{"formula": "intermetallic PdInSn", "sg": "Cmmm", "xc": "r2SCAN+SOC", "volume [A^3/atom]": 21.6}
{"formula": "Zr4Si2CN", "sg": "P-3m1", "xc": "DFT-HSE06", "near-Fermi-level density of states (DOS, window half-width ≈ 0.2 eV) [states/eV per atom]": 0.303}
{"formula": "mercury(II) molybdate", "sg": "C2/c", "case": "(100) biaxial strain, ε = +2.4%", "xc": "DFT-r2SCAN", "length of lattice vector b [Å]": 6.283, "c-axis length [Å]": 5.262, "density [g cm⁻³]": 7.024, "mean nearest-neighbor separation [Å]": 1.846, "minimum distance from Mo to its nearest neighbors [Å]": 1.718, "distance from molybdenum to the furthest atom in its first coordination sphere [Å]": 1.945, "expt.": "HgMoO4 (C2/c): a = 11.282, b = 6.055, c = 5.154 Å (structure determination, on the paper's own axes)"}
{"formula": "magnesium gallium telluride (MgGa2Te4)", "sg": "I-4", "xc": "DFT-PBEsol", "Debye characteristic temperature from elastic data [K]": 183.8}
{"formula": "gallium aluminum nitride (GaAl4N5)", "sg": "R3m", "case": "at a pressure of 2 GPa", "xc": "DFT-HSE06", "theoretical band gap [eV]": 4.13}
{"formula": "cadmium mercury zinc sulfide (CdHg4Zn3S8)", "sg": "R3m", "xc": "DFT-PBEsol", "lowest optical phonon frequency at Γ (imaginary shown as negative) [cm^-1]": 16.58, "mean phonon thermal conductivity κ_ph at a temperature of 300 K [W/m·K]": 1.373, "in-plane (⊥ c) lattice thermal conductivity at 300 K [W/m·K]": 1.528, "lattice thermal conductivity κ_L along c at 300 K [W/m·K]": 1.063, "lattice thermal conductivity (κ_xx + κ_yy + κ_zz)/3 at 300 K with one isotope per element [W/m·K]": 1.389}
{"formula": "Ga3AlNP3", "sg": "Pmm2", "xc": "r2SCAN+SOC", "hole effective mass (harmonic mean over directions) [m₀]": 0.292}
{"formula": "Al6GaP6As", "sg": "R3m", "xc": "DFT-HSE06", "theoretical band gap [eV]": 2.02}
{"formula": "magnesium telluride", "sg": "R-3m", "case": "(0001) biaxial strain, ε = +0.5%", "xc": "HSE06+D3(BJ)", "remark": "without LO-TO splitting", "highest optical phonon frequency at Γ [cm^-1]": 269}
{"formula": "SnSi3O8", "sg": "P2/m", "xc": "DFT (LDA)", "volume [A^3/atom]": 8.7}
{"formula": "zinc lead selenide (ZnPb5Se6)", "sg": "C2/m", "xc": "DFT-r2SCAN", "volume [A^3/atom]": 27.8}
{"formula": "AlScZnSSe3", "sg": "P1", "xc": "DFT (LDA)", "remark": "doubtful", "hole effective mass (harmonic mean over directions) [m₀]": 1.952}
{"formula": "TiCsO6I", "sg": "P312", "case": "-3% biaxial strain parallel to (0001), zero out-of-plane strain", "xc": "r2SCAN+D3(BJ)", "theoretical minimum direct band gap [eV]": 2.886}
{"formula": "magnesium zinc selenide (MgZn4Se5)", "sg": "R3m", "xc": "PET-MAD-S 1.6 (machine-learned potential)", "bulk modulus K [GPa]": 57}
{"formula": "AlGa3P3Sb", "sg": "P3m1", "xc": "DFT-HSE06", "remark": "doubtful: it includes the strain energy of another functional's geometry", "formation enthalpy [eV/atom]": -0.43}
{"formula": "tantalum nitride", "sg": "I41md", "xc": "DFT-HSE06", "theoretical minimum direct band gap [eV]": 1.403}
{"formula": "beryllium magnesium sulfide (BeMg4S5)", "sg": "I-4m2", "xc": "B1WC", "theoretical minimum direct band gap [eV]": 4.460}
{"formula": "15R-silicon carbide", "case": "(11-20) biaxial strain, ε = +0.8%", "xc": "DFT-r2SCAN", "remark": "without LO-TO splitting", "highest optical phonon frequency at Γ [cm^-1]": 928, "expt.": "unstrained SiC (15R, R3m): highest zone-centre phonon = 965 cm⁻¹ (Raman)"}
{"formula": "SrCu2Sn2", "sg": "C2/m", "case": "+1% uniaxial strain along [001]", "xc": "PET-MAD-S 1.6 (machine-learned potential)", "remark": "without LO-TO splitting", "highest optical phonon frequency at Γ [cm^-1]": 201}
{"formula": "CaSnS2", "sg": "P4/mmm", "case": "+1.5% biaxial strain in the (001) plane", "xc": "BEEF-vdW", "remark": "doubtful: the gap is so narrow that the bands may be crossed or inverted", "theoretical band gap [eV]": 0.10}
{"formula": "Mg5SSe4", "sg": "I4/mmm", "xc": "DFT-PBEsol", "remark": "without LO-TO splitting", "highest optical phonon frequency at Γ [cm^-1]": 316}
{"formula": "B2NP", "sg": "P-4m2", "case": "(110) biaxial strain, ε = +1.5%", "xc": "GFN1-xTB (tight binding)", "remark": "without LO-TO splitting", "highest optical phonon frequency at Γ [cm^-1]": 925}
{"formula": "intermetallic Y6Co4NiPd", "sg": "I4/mmm", "case": "+2.4% strain along [100], no Poisson relaxation", "xc": "DFT-PBEsol", "remark": "without LO-TO splitting", "highest optical phonon frequency at Γ [cm^-1]": 197}
{"formula": "aluminum monotelluride", "sg": "R3m", "case": "at a pressure of 3 GPa", "xc": "B3LYP", "theoretical minimum direct band gap [eV]": 3.097}
{"formula": "TeAsI", "sg": "P3m1", "xc": "DFT (LDA)", "hole effective mass (harmonic mean over directions) [m₀]": 0.389, "G_VRH [GPa]": 17.79, "Young's modulus (Voigt–Reuss–Hill average) [GPa]": 44.30, "elastic stiffness coefficient c11 [GPa]": 75.44, "elastic stiffness coefficient c12 [GPa]": 19.95}
{"formula": "Sn4TiS4Se6", "sg": "P3m1", "case": "+2.25% biaxial strain in the (0001) plane", "xc": "HISS", "theoretical band gap [eV]": 1.34}
{"formula": "h-Al2Ti", "xc": "DFT-HSE06", "theoretical band gap [eV]": 0.00}
{"formula": "zinc zirconate", "sg": "R3c", "xc": "MACE-MPA-0 (machine-learned potential)", "remark": "without LO-TO splitting", "highest optical phonon frequency at Γ [cm^-1]": 697}
{"formula": "ReTiSeTe3", "sg": "P3m1", "xc": "SOGGA", "remark": "doubtful", "maximum atom-resolved spin moment [μ_B]": 0.101}
{"formula": "calcium magnesium sulfide (Ca2MgS3)", "sg": "P-3m1", "xc": "SevenNet-0 (machine-learned potential)", "remark": "without LO-TO splitting", "highest optical phonon frequency at Γ [cm^-1]": 311}
{"formula": "intermetallic LaAu5Zn", "sg": "I-4m2", "xc": "DFT-HSE06", "formation enthalpy [eV/atom]": -0.53}
{"formula": "CuNbO3", "sg": "R-3", "xc": "MACE-MPA-0 (machine-learned potential)", "remark": "without LO-TO splitting", "highest optical phonon frequency at Γ [cm^-1]": 674}